Computed values

Compound  Symmetry  Functional  Remark  Theoretical VBM–CBM gap [eV]  experiment
delafossite AgScO2  -  HSE  -  3.53  optical gap = 3.8 eV (powder, diffuse reflectance)
Ra2ScAlO5  Imma  r²SCAN  -  3.60  -
ThVN3  R3c  r²SCAN  -  1.38  -
MgBe2N2  P-3m1  HSE  -  5.40  -
NdSBr  P2_1/c  HSE  4f levels left out  3.49  -
ThN2H2  P2_1/m  HSE  -  3.71  -
monoclinic lithium metatitanate  -  HSE  -  4.86  -
CaMgBe4As4  P-3m1  HSE  -  1.16  -
ErNi2Sn2  P2_1/m  r²SCAN  4f levels left out  0.00  -
BiInGeO6  P312  HSE  -  2.19  -
Tl2AlTeI3  P21/c  HSE  -  2.55  -
rock-salt barium selenide  -  HSE  -  2.83  band gap = 3.7 eV
LiAlS2 (lithium aluminum disulfide)  Pna2_1  HSE  -  5.33  -
ScIrB4  Immm  r²SCAN  -  0.00  -
Pt3TlPb2  P6/mmm  r²SCAN  -  0.00  -
Na2PbF6 (sodium hexafluoroplumbate)  Immm  r2SCAN+rVV10  -  2.93  -
Sr2ScSn2  Cmmm  GGA-PBE  -  0.00  -
ZnSc2Ga2O7  P63mc  TASK  -  3.91  -
defect chalcopyrite cadmium gallium selenide  -  HSE06+D3  -  2.50  band gap = 2.43 eV (defect chalcopyrite, 298 K)
KTbF4  I4_1/amd  HSE  4f levels left out  9.33  -
PtSnO4  P2_1/c  r2SCAN+rVV10  -  1.34  -
Ba11Te9F4  R-3m  r2SCAN+rVV10  -  1.99  -
Ti2CH  P3m1  r²SCAN  -  0.00  -
Au3PO4  C2/c  HSE  -  2.45  -
Be(NH2)2  I-42d  an optimally tuned hybrid  -  7.12  -
Li3BiO3  P-3  r2SCAN+D4  -  3.11  -
LaTiSbO6  P312  HSE  -  4.69  -
KAu5  P6/mmm  r²SCAN  -  0.00  -
Na2SiTeO6  P-1  HSE  -  4.48  -
SrBeF4 (strontium fluoroberyllate)  P2_1/c  r²SCAN  -  8.62  -
PbHgF6  R-3  HSE  -  3.08  -
MgIr2Se4  Fd-3m  HSE  -  1.84  -